Ag3ZnIn (P-1) / r2SCAN / density: 9.44 g/cm³ / energy above competing phases: 33 meV/atom / cohesive energy: 2.51 eV/atom / states at Fermi level: 0.23 per eV per atom
tetragonal CoPt8 (I4/mmm) / phonons alone in PBEsol, with the spins held in order, at 300 K / phonon-limited mean free path of electrons at 300 K: 8.9 nm / phonon-limited resistivity at 300 K: 9.91 μΩ cm
tetragonal ZnInAlS4 (I-4) / HSE06 / formation energy: -1.0 eV/atom
eta-carbide-type Ti3Zn3O / r2SCAN / shear modulus: 96 GPa / Young's modulus: 237 GPa
cubic perovskite BaZrO3 / QSGW / calculated band gap: 6.4 eV [experimental value: band gap 5.33 eV (cubic perovskite)]
trigonal K2AgRhI6 (P-3m1) / HSE06 / calculated band gap: 1.7 eV
wurtzite MgTe (P6_3mc) / r2SCAN+rVV10 / volume: 33 Å³/atom [experimental value: volume 33.00 Å³/atom (diffraction)]
rhombohedral Zr3NbC4 (R-3m) / Meep, on r2SCAN / wire-grid extinction ratio at 365 nm: 29.0 dB / wire-grid transmittance at 365 nm: 65 %
cubic Cu4AgSn (F-43m) / r2SCAN / shear modulus: 34 GPa / Young's modulus: 94 GPa
hexagonal Sc5P3 (P6_3/mcm) / r2SCAN+rVV10 / width of the hyperbolic range of photon energy: 0.00 eV / chroma C*: 8 / lightness L*: 67 / redness a*: 8 / yellowness b*: 2 / least plasma energy over polarisations: 2.11 eV
tetragonal Hf2TiO6 (P4_2/mnm) / r2SCAN / electronic permittivity by r2SCAN: 5.13
triclinic WTe3O12 (P-1) / r2SCAN+rVV10 / volume: 12 Å³/atom
tetragonal Ni6SbTe2 (I4mm) / Meep, on r2SCAN+rVV10 / wire-grid extinction ratio at 365 nm: 19.8 dB / wire-grid transmittance at 365 nm: 65 %
orthorhombic Sc2SeS2 (Immm) / r2SCAN+rVV10 / density: 3.44 g/cm³ / energy above competing phases: 16 meV/atom / cohesive energy: 5.58 eV/atom
ilmenite-type MgSnO3 (R-3), temperature: 300, grain: 20 / PBEsol / lattice thermal conductivity in its best direction at 300 K by the Boltzmann equation in PBEsol: 12.73 W/(m K) / mean lattice thermal conductivity with one isotope of each element at 300 K by the Boltzmann equation in PBEsol: 12.70 W/(m K) / share of the heat-carrying phonons' scattering that is by four-phonon collisions at 300 K by the Boltzmann equation in PBEsol: 4.0 % / free path beyond which half of the heat is carried at 300 K by the Boltzmann equation in PBEsol: 87.0 nm / lattice thermal conductivity along a at 300 K by the Boltzmann equation in PBEsol: 12.73 W/(m K) / lattice thermal conductivity along b at 300 K by the Boltzmann equation in PBEsol: 12.73 W/(m K) [experimental value: MgSnO3 (phase not stated): thermal conductivity 0.0761 W/(cm K) (317.3 K, bulk density 5.18 g/cm3, water absorption 0.26%)]
tetragonal NaAlS2 (I-42d), bands: hse06, direction: fastest, kelvin: 300, field: 100, length: 50, screening: 0.04 / ensemble Monte Carlo (on r2SCAN's valleys corrected by HSE06, with an input set by hand) (remark: with an input chosen by hand) / maximum drift velocity of electrons: 1.40 10⁷ cm/s / field at which electrons reach 90% of their maximum velocity: 57 kV/cm / field at the electrons' peak velocity: 83 kV/cm / fall of the electrons' velocity between the field of its maximum and twice that field: 20 % / drift velocity of electrons at 100 kV/cm: 1.37 10⁷ cm/s / mean energy of electrons at 100 kV/cm: 0.331 eV